DFT results

Calculations on MgAsH (Ama2) with r²SCAN yield a cell volume per atom of 19.2 Å^3/atom.
Calculations on O₃Ti₂ (Pbcn) with r²SCAN yield a magnetic moment per atom of 0.39 μB/atom.
Calculations on MgNb₂O₆ (Pbcn) (gap: HSE06, wavelength: 589, thickness: 500) with r2SCAN+rVV10 yield a calculated Kane energy at the minimum direct band gap of 0.00 eV.
Calculations on thortveitite-type Cd₂O₇V₂ with r²SCAN yield a cell volume per atom of 14.1 Å^3/atom. When Cd2O7V2 (P-1) is measured, the volume is 12.79 Å³/atom (296 K, diffraction).
Calculations on Na₂O₃Ti (Fddd) with r2SCAN+rVV10 yield a density of 3.70 g/cc, an energy relative to the most stable decomposition products of 11 meV per atom and a cohesive energy E_c of 5.31 eV per atom. When Na2O3Ti (phase not stated) is measured, the density is 3.19 g/cm³.
With r²SCAN, we obtain for MoPt (Pmma) a magnetic moment per atom of 0.00 μB/atom.
With HSE06, we obtain for KPdRbTe₂ (Pmmn) a calculated band gap E_g of 1.00 eV.
Calculations on K2CdSn (Cmcm) with r2SCAN+rVV10 yield an electron DOS mass of 0.82 m_0, an electron effective mass in the lightest direction of 0.26 m_0, a maximum directional electron effective mass of 2.07 m_0, a splitting between the lowest and next conduction bands at the conduction band minimum of 0.65 eV, a DOS effective mass m_d* for holes of 0.86 m_0 and a lowest hole effective mass in any crystal direction of 0.44 m_0.
Calculations on Tl2PtBr4 (I4/mmm) (gap: HSE06, wavelength: 589, thickness: 500) with r2SCAN with independent particles and HSE06's gap, at long wavelengths yield a n(0) (IPA) of 2.09 and an IPA birefringence Δn(0) in the static limit of 0.151.
With linear response in PBEsol, we obtain for YZn₂ (Imma) a λ of 0.44.
Calculations on CsLaCdTe3 (Cmcm) with r2SCAN+rVV10 yield a m_h* along the heaviest direction of 3.08 m_0, a vertical energy spacing from the valence band edge to the next band below of 0.14 eV, a minimum energy separation to the next conduction band for states near the CBM of 0.15 eV and a minimum VB1–VB2 splitting over states near the VBM of 0.00 eV.
With r2SCAN+rVV10 with independent particles and HSE06's gap, where absorption reaches 1 per μm, we obtain for Cs₃H₃S₂ (C2/m) (gap: HSE06, wavelength: 589, thickness: 500) (remark: by direct transitions alone, 0.19 eV above the indirect gap) an E(α = 1 μm⁻¹) of 4.19 eV.